First-principles data

r2SCAN run on RhSnTa (F-43m) finished: ε_∞ = 18.3, ionic dielectric constant = 8.35, optical refractive index = 4.28, Δn = 0.000, below-gap reflectance = 0.386, α_el = 11.9 Å³ per formula unit
HSE06 run on AlBiS3 (P21/c) finished: ε_∞ = 7.18, optical refractive index = 2.68, Δn = 0.267, below-gap reflectance = 0.208, α_el = 19.0 Å³ per formula unit
HSE06 run on BaF8Sc2 (C2) finished: ε_∞ = 2.23, optical refractive index = 1.49, Δn = 0.023, below-gap reflectance = 0.039, α_el = 11.4 Å³ per formula unit
HSE06 run on AgBi2CuO2S2 (P-4m2) finished: ε_∞ = 9.06, optical refractive index = 3.01, Δn = 0.153, below-gap reflectance = 0.251, α_el = 23.7 Å³ per formula unit
r2SCAN and r2SCAN+rVV10 run on AgHgSbSe2 (P21/m) (remark: has imaginary modes) finished: ε_∞ = 18.8, optical refractive index = 4.34, Δn = 2.256, below-gap reflectance = 0.391, α_el = 29.0 Å³ per formula unit, max. polar LO freq. = 220 1/cm
r2SCAN run on BaO3Sn2 (C2/c) finished: ε_∞ = 5.40, ionic dielectric constant = 12.8, optical refractive index = 2.32, Δn = 0.134, below-gap reflectance = 0.158, α_el = 17.8 Å³ per formula unit
r2SCAN+U and HSE06 run on mariinskite (BeCr2O4) finished: ε_∞ = 4.46, ionic dielectric constant = 4.30, optical refractive index = 2.11, Δn = 0.070, below-gap reflectance = 0.128, α_el = 8.11 Å³ per formula unit
r2SCAN run on N2W (P6422) finished: ε_∞ = 9.00, ionic dielectric constant = 12.8, optical refractive index = 3.00, Δn = 0.174, below-gap reflectance = 0.250, α_el = 10.8 Å³ per formula unit
r2SCAN and r2SCAN+rVV10 run on HgAsP (P3m1) finished: ε_∞ = 13.6, ionic dielectric constant = 0.18, optical refractive index = 3.69, Δn = 0.628, below-gap reflectance = 0.329, α_el = 14.4 Å³ per formula unit
HSE06 run on HfS5SeZr (Pm) finished: ε_∞ = 6.89, optical refractive index = 2.62, Δn = 0.499, below-gap reflectance = 0.201, α_el = 26.9 Å³ per formula unit
HSE06 run on Fe2Cr(PO4)3 (R-3c) finished: ε_∞ = 3.45, optical refractive index = 1.86, Δn = 0.013, below-gap reflectance = 0.090, α_el = 22.6 Å³ per formula unit
HSE06 run on spinel Ga2MgO4 (Fd-3m) finished: ε_∞ = 3.32, optical refractive index = 1.82, Δn = 0.000, below-gap reflectance = 0.085, α_el = 7.54 Å³ per formula unit; vs experimental value: refractive index = 1.88 (spinel, single crystal, at 600 nm, ellipsometry)
r2SCAN run on Ga2S2Se2Zn (C2) finished: ε_∞ = 6.11, ionic dielectric constant = 3.11, optical refractive index = 2.47, Δn = 0.012, below-gap reflectance = 0.180, α_el = 23.8 Å³ per formula unit
r2SCAN run on alpha-quartz BeF2 (P3121) finished: ε_∞ = 1.80, ionic dielectric constant = 1.64, optical refractive index = 1.34, Δn = 0.003, below-gap reflectance = 0.021, α_el = 1.64 Å³ per formula unit; vs experimental value: BeF2 (amorphous): refractive index = 1.275 (at 589 nm)
HSE06 run on FeO6TaTi (P42nm) finished: ε_∞ = 5.55, optical refractive index = 2.36, Δn = 0.142, below-gap reflectance = 0.163, α_el = 14.1 Å³ per formula unit
HSE06 run on Cu3RbS2 (C2/m) finished: ε_∞ = 5.91, optical refractive index = 2.43, Δn = 0.363, below-gap reflectance = 0.174, α_el = 16.5 Å³ per formula unit
r2SCAN and PBEsol+U run on MnCr2S4 (C2/m) finished: ε_∞ = 10.6, ionic dielectric constant = 5.86, optical refractive index = 3.26, Δn = 0.407, below-gap reflectance = 0.281, α_el = 22.2 Å³ per formula unit
r2SCAN and r2SCAN+rVV10 run on AuLaSeSrTe2 (Cmcm) finished: ε_∞ = 8.58, ionic dielectric constant = 10.9, optical refractive index = 2.93, Δn = 0.029, below-gap reflectance = 0.241, α_el = 30.7 Å³ per formula unit
HSE06 run on Al2Si2O7 (C2/c) finished: ε_∞ = 2.66, optical refractive index = 1.63, Δn = 0.015, below-gap reflectance = 0.058, α_el = 9.84 Å³ per formula unit; vs experimental value: Al2Si2O7 (high-pressure phase): refractive index = 1.757 (at 589 nm, mean index, synthesised above about 100 kbar, possible OH content)
HSE06 run on ClNdTe (P4/nmm) finished: ε_∞ = 7.78, optical refractive index = 2.79, Δn = 0.276, below-gap reflectance = 0.223, α_el = 13.4 Å³ per formula unit
HSE06 run on Zn3Al2Se6 (R3) finished: ε_∞ = 5.59, optical refractive index = 2.36, Δn = 0.031, below-gap reflectance = 0.164, α_el = 38.0 Å³ per formula unit
r2SCAN run on Ag2O4Se (Fddd) finished: ε_∞ = 3.89, ionic dielectric constant = 5.79, optical refractive index = 1.97, Δn = 0.039, below-gap reflectance = 0.107, α_el = 12.1 Å³ per formula unit
HSE06 run on CuNa2O12P4 (C2/c) finished: ε_∞ = 2.40, optical refractive index = 1.55, Δn = 0.040, below-gap reflectance = 0.046, α_el = 18.4 Å³ per formula unit
HSE06 run on corundum-type O3Rh2 finished: ε_∞ = 8.85, optical refractive index = 2.97, Δn = 0.138, below-gap reflectance = 0.247, α_el = 9.14 Å³ per formula unit
HSE06 run on ZrSn2F8 (C2/m) finished: ε_∞ = 2.71, optical refractive index = 1.65, Δn = 0.054, below-gap reflectance = 0.060, α_el = 15.9 Å³ per formula unit
HSE06 run on MoO8ScSr4 (P2/m) finished: ε_∞ = 4.10, optical refractive index = 2.03, Δn = 0.031, below-gap reflectance = 0.115, α_el = 24.5 Å³ per formula unit
r2SCAN and r2SCAN+rVV10 run on AgAlGeTe4 (I-4) finished: ε_∞ = 10.2, ionic dielectric constant = 2.05, optical refractive index = 3.19, Δn = 0.038, below-gap reflectance = 0.274, α_el = 39.0 Å³ per formula unit
r2SCAN+U and HSE06 run on FeMgO14P4V (P1) finished: ε_∞ = 2.86, ionic dielectric constant = 4.50, optical refractive index = 1.69, Δn = 0.082, below-gap reflectance = 0.066, α_el = 23.7 Å³ per formula unit
HSE06 run on TeO2 (Pmc21) finished: ε_∞ = 4.52, optical refractive index = 2.13, Δn = 0.206, below-gap reflectance = 0.130, α_el = 5.82 Å³ per formula unit; vs experimental value: TeO2 (alpha, tetragonal paratellurite, P41212): electronic permittivity = 5.38 (single crystal, along c, 300 K, FT-IR reflectance); TeO2 (phase not stated): refractive index = 2.26 (single crystal, at 630 nm, anomalous Bragg diffraction geometry); TeO2 (tellurite, Pbca): size of the birefringence = 0.35 (single crystal, at 671 nm)
r2SCAN run on BeP2O6 (C2221) (remark: has imaginary modes) finished: ε_∞ = 2.30, optical refractive index = 1.52, Δn = 0.017, below-gap reflectance = 0.042, α_el = 8.23 Å³ per formula unit, max. polar LO freq. = 1419 1/cm
HSE06 run on AlSiAsS (P3m1) finished: ε_∞ = 6.94, optical refractive index = 2.63, Δn = 0.563, below-gap reflectance = 0.202, α_el = 14.4 Å³ per formula unit
HSE06 run on GeO6Se2 (P21/c) finished: ε_∞ = 3.20, optical refractive index = 1.79, Δn = 0.116, below-gap reflectance = 0.080, α_el = 12.9 Å³ per formula unit